## rock-salt LaN (space group No. 225), +1.2% uniaxial strain along [001]
DFT-LDA results
calculated bandgap: 0.00 eV

## anatase TiO2 (space group No. 141), -2% uniaxial strain along [001]
DFT-LDA results
remark: without LO-TO splitting
highest-frequency Γ mode without LO–TO splitting: 633 cm-1
measured: unstrained TiO2 (anatase, I41/amd): highest zone-centre phonon = 639 cm⁻¹ (powder, Raman)

## ordered GaP0.5Sb0.5 (space group No. 160), -1% biaxial strain in the (0001) plane
DFT (r2SCAN) results
average DOS within approximately ±0.2 eV of the Fermi level: 0.018 states/eV per atom
energy relative to the unstrained structure: 2.437 meV per atom
⟨σ∥⟩ (tension positive): -1.544 GPa

## AlB7N8 (space group No. 25)
r²SCAN+D4 results
remark: doubtful: it includes the strain energy of another functional's geometry
E_f: -1.16 eV atom⁻¹

## Ag-Co-Al compound AgCoAl (space group No. 107), +3% biaxial strain in the (001) plane
DFT (PBEsol) results
atomic volume: 13.7 Å^3/atom

## cadmium bromide CdBr2, free-standing 2D crystal, +0.75% biaxial strain in its plane
DFT (PBEsol) results
E_vac − E_VBM: 7.22 eV

## hafnium nitride HfN (space group No. 216)
PW91 results
average DOS within approximately ±0.2 eV of the Fermi level: 0.319 states/eV per atom
average Fermi velocity: 7.426 10⁵ m/s

## tin cadmium selenide SnCdSe2 (space group No. 123), -2.4% uniaxial strain along [001]
MS2 results
atomic volume: 24.1 Å^3/atom

## nickel manganese tin oxide Ni4Mn3SnO12 (space group No. 204)
DFT (r2SCAN) results
highest spin magnetic moment among all atomic sites: 3.780 μ_B

## Ta3VO10 (space group Amm2), +4.5% shear strain between [001] and [100]
DFT (PBEsol) results
nearest-neighbor distance averaged over all atoms: 1.820 Å
longest O–neighbour distance in the first coordination sphere: 2.001 Å

## hafnium chloride HfCl4 (space group No. 13), +1% uniaxial strain along [001], other dimensions held
DFT-LDA results
remark: doubtful: the differences between the cells may be largely numerical noise or rounding
mh* (harmonic average over directions): 1.624 m0

## 3R-CuRhO2, +1.5% shear strain between [0001] and [1-100]
DFT (PBEsol) results
energy relative to the unstrained structure: 0.219 meV per atom
shear stress τ: 0.405 GPa

## Sr3Sb4 (space group Fdd2)
r²SCAN+rVV10 results
calculated Eg^dir: 0.686 eV

## ordered CdS0.75Se0.25 (space group No. 156)
RPBE results
lowest zone-center optical phonon frequency (negative if imaginary): 31.62 cm-1

## InLiMoO4 (space group Cm)
DFT (PBEsol) results
calculated Eg^dir: 2.419 eV

## Ti4Si3Ge (space group Fmmm), +2.4% uniaxial strain along [001], other dimensions held
DFT (PBEsol) results
calculated bandgap: 0.00 eV

## dreyerite (BiVO4), +2.4% uniaxial strain along [110]
DFT (PBE) results
lowest zone-center optical phonon frequency (negative if imaginary): 62.56 cm-1
mean electronic dielectric constant ε∞: 5.654
isotropically averaged refractive index n(λ → ∞): 2.378
measured: unstrained BiVO4 (phase not stated): refractive index = 2.45 (at 670 nm, mean index)

## cesium strontium lead chloride Cs2SrPbCl6 (space group No. 123)
PBEsol+D3 results
electron band mass: 0.30 m0

## BaSnO2 (space group P4/nmm)
DFT-LDA results
mh* (harmonic average over directions): 1.719 m0

## Nb5B2Si (space group I4/mcm)
DFT (PBEsol) results
mass density: 7.674 g cm⁻³
nearest-neighbor distance averaged over all atoms: 2.335 Å
unit-cell parameter a: 6.204 Å
length of lattice vector c: 11.56 Å
average distance from the Nb site to the atoms in its nearest-neighbour shell: 2.660 Å

## lithium aluminum hydride LiAlH4 (space group No. 215), +1.5% biaxial strain in the (110) plane, other dimensions held
GW (G₀W₀@PBE) results
calculated bandgap: 6.27 eV

## Nb (space group Im-3m)
LAK results
compression modulus: 159 GPa
measured: bulk modulus = 170.7 GPa (298 K, ultrasonic pulse superposition)

## zinc-blende SiGe (space group F-43m), -1.5% biaxial strain in the (001) plane
DFT (PBE) results
energy relative to the unstrained structure: 4.652 meV per atom
⟨σ∥⟩ (tension positive): -2.297 GPa

## α-Ti, +2.25% uniaxial strain along [0001]
DFT (r2SCAN) results
lowest zone-center optical phonon frequency (negative if imaginary): 143.3 cm-1

## magnesium chromium oxide MgCr2O4 (space group No. 36), +1% uniaxial strain along [001]
vdW-DF-C09 results
highest spin magnetic moment among all atomic sites: 2.565 μ_B
measured: unstrained MgCr2O4 (I41/amd): ordered moment = 1.94 μB (for Cr, neutron diffraction)

## Ga3AlP2Sb2 (space group Pmm2)
DFT (PBE) results
atomic volume: 25.2 Å^3/atom

## ordered Bi2S1.5Se1.5, free-standing 2D crystal
PBE0@PBE results
CBM depth below vacuum: 4.78 eV

## In3ScAl2N6 (space group P31m)
PET-MAD-S 1.6 (machine-learned potential) results
E_f: -0.86 eV atom⁻¹

## periclase (MgO), +1.5% uniaxial strain along [110], other dimensions held
hybrid DFT (HSE06) results
calculated bandgap: 5.99 eV
measured: unstrained MgO (Fm-3m): band gap = 7.8 eV (direct)

## ordered ZnSn0.5Si0.5O3 (space group No. 146), +2.4% biaxial strain in the (0001) plane
GW (G₀W₀@PBEsol) results
calculated bandgap: 3.66 eV

## sodium lithium chromium oxide NaLiCrO4 (space group No. 63), +6.75% shear strain between [001] and [100]
DFT (PBEsol) results
mh* (harmonic average over directions): 2.930 m0
energy relative to the unstrained structure: 4.953 meV per atom
shear stress τ: 1.878 GPa

## NaYAsBr (space group No. 160), +1% biaxial strain in the (0001) plane
hybrid DFT (HSE06) results
calculated bandgap: 2.80 eV